DFT results

crystal & symmetry & case & experiment & theory & remark & result \\
\hline
zinc-blende boron nitride & - & - & band gap = 6.4 eV (zincblende, 300 K, indirect) & HISS & - & calculated band-gap energy 6.7 eV \\
tetragonal K4IClBr2 & #82 & (001) in-plane biaxial strain of +2.25%, no out-of-plane cell relaxation & - & DFT (PBEsol) & - & calculated band-gap energy 3.9 eV \\
ScZrP2 & C2/m & - & - & DFT (r2SCAN) & - & V/N 19 Å3/atom \\
monoclinic calcium metaplumbate & #12 & - & - & DFT (r2SCAN) & - & minimum optical phonon frequency ω_min at the Γ point (imaginary modes negative) 81.04 1/cm; orientationally averaged electronic relative permittivity εr,∞ 4.614; directionally averaged long-wavelength refractive index 2.148 \\
L12 CrPd3 & - & - & - & DFT (r2SCAN) & not the ground state & density 10.46 g cm⁻³; mean nearest-neighbor separation 2.752 angstrom; unit-cell edge length a 3.892 angstrom; mean bond length between the Pd site and its 12 nearest neighbours 2.752 angstrom \\
triclinic In5GaAsP3Sb2 & #1 & - & - & DFT (r2SCAN) & - & density 5.204 g cm⁻³; mean nearest-neighbor separation 2.555 angstrom; unit-cell edge length a 6.078 angstrom; cell parameter along the b axis 6.079 angstrom; cell parameter along the c axis 9.602 angstrom; average distance from P to its 4 nearest neighbors 2.551 angstrom \\
ZrTiTa4Mo6 & C2/m & at 7.5 GPa & - & DFT (r2SCAN) & without LO-TO splitting & highest phonon wavenumber at q = 0 (without LO–TO splitting) 267 1/cm \\
tetragonal BaPd2P4 & #139 & - & - & BEEF-vdW & - & density of states within about 0.2 eV of the Fermi energy 0.265 states/eV per atom \\
tetragonal Fe6ZnGe & #123 & -1.6% equibiaxial strain in (001) & - & SevenNet-0 (machine-learned potential) & - & E_strained − E_unstrained 2.814 meV per atom; mean in-plane stress σ∥ (positive = tensile) -2.391 GPa \\
InGaSSe & P3m1 & - & - & rVV10 & - & calculated band-gap energy 0.2 eV \\
hexagonal TlGaSSe & #186 & (0001) in-plane biaxial strain of +3.6%, no out-of-plane cell relaxation & - & r²SCAN+D3(BJ) & - & calculated band-gap energy 0.3 eV \\
RbAgHfF6 & P312 & on the lattice of KAgHfF6 & - & hybrid DFT (HSE06) & - & calculated band-gap energy 5.4 eV \\
rhombohedral CdGaSbTe & #160 & - & - & PET-MAD-S 1.6 (machine-learned potential) & - & Hill-averaged shear modulus GH 20.73 GPa; polycrystalline Young's modulus (Hill) 53.27 GPa; elastic stiffness c11 70.30 GPa; elastic stiffness c12 25.34 GPa; elastic stiffness c13 24.07 GPa; elastic stiffness c33 85.27 GPa \\
trigonal Cd3Zn3S2Se4 & #156 & - & - & PET-OMat-S (machine-learned potential) & - & V/N 25 Å3/atom \\
monoclinic InAl3AsSb3 & #8 & under 1 GPa & - & r²SCAN+D3(BJ) & - & V/N 28 Å3/atom \\
trigonal SrSnF6 & #149 & strained +1.8% in shear between [11-20] and [1-100] & - & r²SCAN+D3(BJ)-ATM & without LO-TO splitting & highest phonon wavenumber at q = 0 (without LO–TO splitting) 592 1/cm \\
In2Ga2PSb3 & Cm & at 6 GPa & - & hybrid DFT (HSE06) & - & calculated minimum direct energy gap 1.204 eV \\
rhombohedral Nb3Ta2Mo2 & #166 & - & - & DFT (r2SCAN) & - & electrical resistivity at 300 K 16 micro-ohm cm \\
monoclinic ScSb2S4Br & #12 & - & - & DD-PBE0+SOC & - & calculated band-gap energy 1.9 eV \\
rhombohedral LaY3O6 & #146 & - & - & r²SCAN+D3(BJ)-ATM & - & minimum optical phonon frequency ω_min at the Γ point (imaginary modes negative) 129.4 1/cm; orientationally averaged electronic relative permittivity εr,∞ 3.998; directionally averaged long-wavelength refractive index 2.000; birefringence Δn (ne − no) -0.054 \\
rhombohedral RbK2LaBr6 & #146 & (0001) in-plane biaxial strain of +1%, no out-of-plane cell relaxation & - & DFT (LDA) & - & calculated band-gap energy 4.2 eV \\
tetragonal MgCeSn & #139 & +1% equibiaxial strain in (100) & unstrained MgCeSn (Pnma): ordered moment = 1.45 μB (for Ce, 2 K, neutron powder diffraction) & DFT (r2SCAN) & - & density of states within about 0.2 eV of the Fermi energy 0.493 states/eV per atom; spin polarisation near the Fermi level 44.94 %; largest atomic spin magnetic moment 1.053 μB; E_strained − E_unstrained 1.729 meV per atom; mean in-plane stress σ∥ (positive = tensile) 0.982 GPa \\
LaS2 & C2/m & on the lattice of LaSe2 & - & DD-RSH-CAM & - & calculated band-gap energy 3.2 eV \\
cubic Sc3InS & #221 & - & - & PET-MAD-S 1.6 (machine-learned potential) & - & Hill-averaged shear modulus GH 41.19 GPa; polycrystalline Young's modulus (Hill) 105.7 GPa; elastic stiffness c11 180.3 GPa; elastic stiffness c12 31.58 GPa; elastic stiffness c44 27.13 GPa; ν (Hill average) 0.283 \\